DFT results

formula & space group & system & measured & functional & remark & result \\
\hline
Pd5Pt2Fe2 & C2/m & FM ordering & - & PBEsol & - & mean atomic volume 14.1 Å3/atom \\
PbInZn4Hf6 & I4/mmm & (001) in-plane biaxial strain of +3%, no out-of-plane cell relaxation & - & HSEsol & - & near-Fermi-level density of states (DOS, window half-width ≈ 0.4 eV) 0.583 states/eV per atom \\
Cd2ZnTi & P4/mmm & - & - & WC & - & bulk modulus B 101 GPa \\
AuTlSe & P4/nmm & - & - & optB88-vdW & doubtful: it relaxed to a cell whose proportions differ from the given one's by over 8% & min. optical phonon freq. at Γ (imag. as negative) -32.48 cm-1 \\
Mo3Hf4 & R-3m & cell parameters taken from Nb4Mo3 & - & PBEsol & - & elastic constant C33 277.9 GPa; elastic constant C44 55.21 GPa; VRH Poisson's ratio 0.396; longitudinal sound velocity v_l (polycrystalline) 4.519 km/s; S-wave velocity of the polycrystalline material 1.879 km/s; Debye temperature from elastic constants 249.0 K \\
SrZnO2 & R-3m & -2% biaxial strain in the (10-10) plane & SrZnO2 (Pnma): band gap 3.95 eV (nanostructure, optical absorption edge) & HSE06 & - & calculated E_g 3.83 eV \\
LaNiCoSn2 & P4/nmm & - & - & PET-OMat-S (machine-learned potential) & - & elastic constant C11 135.4 GPa; elastic constant C12 47.20 GPa; elastic constant C13 83.55 GPa; elastic constant C33 116.1 GPa; elastic constant C44 -8.51 GPa \\
Gd3TiO & P-4m2 & - & - & PBEsol & doubtful & bulk modulus B 76 GPa \\
Fe3Pd2Co3 & P3m1 & cell parameters taken from Co3Pd2Ge3 & - & PBEsol & - & average nearest-neighbour interatomic distance 2.423 Å; first-shell ⟨d⟩ at the Fe site 2.618 Å \\
RuTi2O6 & P312 & - & - & PBEsol & - & near-Fermi-level density of states (DOS, window half-width ≈ 0.2 eV) 0.408 states/eV per atom; electron spin polarization in an energy window around E_F -47.85 %; largest local spin magnetic moment μ_spin 1.167 μ_B \\
Cd3PCl3 & Pm & - & - & PBEsol & - & S-wave velocity of the polycrystalline material 1.378 km/s; Debye temperature from elastic constants 147.7 K \\
GaB3N2As2 & Pmm2 & - & - & HSE06+D3 & - & calculated minimum direct energy gap 0.461 eV \\
HfLa2MgO6 & R3 & - & - & DD-r2SCANH & - & calculated E_g 7.14 eV \\
wurtzite CdTe & P63mc & +3.6% shear strain between [11-20] and [1-100] & unstrained CdTe (F-43m): hole mass 0.72 mₑ (of the heavy hole) & rSCAN & - & hole effective mass m_h* harmonically averaged over directions 0.240 m0; strain energy per atom 1.886 meV atom⁻¹; tangential stress 0.480 GPa \\
ordered Hf0.75Ti0.25S2 & - & nanosheet, cell parameters taken from Hf3TiSe8 & - & HSE06 & - & ionisation energy 7.16 eV \\
FeSe & P63/mmc & - & - & PBEsol+DMFT & - & largest lasting magnetic moment of any d shell in the paramagnetic regime 1.557 μ_B; highest instantaneous on-site magnetic moment of the d electrons 2.230 μ_B; mass enhancement factor 3.241 \\